First-principles data

Formula  Space group  Case  Theory  Remark  Result  expt.
cubic perovskite calcium zirconate  -  Cmmm symmetry prior to relaxation  GW (G₀W₀@PBE)  -  theoretical min. direct gap 5.145 eV  -
ordered Si0.5Ge0.25Sn0.25  P-4m2, #115  -  HSE06@PBE  -  theoretical min. direct gap 0.804 eV  -
PTO (PbTiO3)  Amm2, #38  biaxially strained by -1% in the (100) plane  DFT (PBEsol)  -  theoretical min. direct gap 2.513 eV  -
willemite-II silicon nitride  I-43d, #220  -  HSEsol  -  theoretical min. direct gap 5.561 eV  Si3N4 (cubic spinel, Fd-3m): band gap = 4.8 eV (powder, soft X-ray absorption and emission spectroscopy)
ordered InTe0.5Se0.5  -  two-dimensional crystal, uniaxially strained in-plane by -1%, normal to a shortest lattice vector  hybrid DFT (HSE06)  -  theoretical min. direct gap 1.874 eV  -
bismuth oxyselenide (Bi2O2Se)  I4/mmm, #139  -  hybrid DFT (HSE06)  -  theoretical min. direct gap 2.010 eV  -
hexagonal GST-147  -  -  rev-vdW-DF2  doubtful: the gap is so narrow that the bands may be crossed or inverted  theoretical min. direct gap 0.108 eV  -
cadmium iodide (CdI2)  -  two-dimensional crystal, under an in-plane biaxial strain of +2%  DFT (PBEsol)  -  theoretical min. direct gap 2.688 eV  -
marcasite-type ruthenium diarsenide  -  -  hybrid DFT (HSE06)  -  theoretical min. direct gap 1.470 eV  -
ZrSn2GeO8  I-4, #82  -  rSCAN  -  theoretical min. direct gap 2.549 eV  -
CaGa2P2  P63/mmc, #194  -  DFT (r2SCAN)  -  theoretical min. direct gap 1.278 eV  -
ReO3-type tungsten(VI) oxide  -  biaxially strained by +1.6% in the (110) plane  DFT (PBE)  -  theoretical min. direct gap 1.633 eV  unstrained WO3 (P21/c): smallest direct gap = 3.5 eV (direct optical gap, photoelectrochemical)
ZrSnSSe3  P3m1  +2% biaxial strain in the (0001) plane, other dimensions held  HSE06@PBE  -  theoretical min. direct gap 1.846 eV  -
ordered Mo0.25W0.75S2  Imm2, #44  biaxially strained by +1.6% in the (001) plane  optB88-vdW  -  theoretical min. direct gap 1.580 eV  Mo0.25W0.75S2 (alloy, P63/mmc): band gap = 2.27 eV (1 layer, 300 K, scanning tunnelling spectroscopy)
Ba2SnZrO6  P4/mmm, #123  -  DFT (PBE)  -  theoretical min. direct gap 3.157 eV  BaZr0.5Sn0.5O3 (alloy, Pm-3m): band gap = 4.2 eV (UV-vis diffuse reflectance at room temperature)
In2GaAlN4  P3m1, #156  -  PBE0@PBE  -  theoretical min. direct gap 2.037 eV  -
aluminium phosphate (AlPO4)  P3121, #152  at 15 GPa  hybrid DFT (HSE06)  -  theoretical min. direct gap 8.478 eV  -
KFeTe2  C2/c, #15  biaxially strained by -1.5% in the (010) plane  hybrid DFT (HSE06)  -  theoretical min. direct gap 1.329 eV; maximum spin magnetic moment on a single atom 3.552 Bohr magnetons  -
RbAgGeF6  P3m1, #156  +0.8% uniaxial deformation along [0001]  HSE06@PBE  -  theoretical min. direct gap 5.082 eV  -
GaBiO4  P3121, #152  +3% biaxial strain in (0001), no Poisson relaxation  PW91  -  theoretical min. direct gap 1.049 eV  -
hexagonal La2O3  P-3m1  -1% biaxial strain in the (0001) plane  HSE06@PBE  -  theoretical min. direct gap 5.817 eV  La2O3 (C-form, Ia-3): optical gap = 5.6 eV (film, onset of strong absorption, UV absorption edge)
BeBrCl  Ima2, #46  +1% uniaxial deformation along [001]  DFT (LDA)  -  theoretical min. direct gap 5.522 eV  -
InS  -  sheet, +0.8% uniaxial strain in its plane, at right angles to a shortest lattice vector  HSE06+D3(BJ)-ATM  -  theoretical min. direct gap 2.880 eV  -
Ge5Si  Imm2, #44  biaxially strained by +1% in the (001) plane  DFT (r2SCAN)  -  theoretical min. direct gap 0.690 eV  -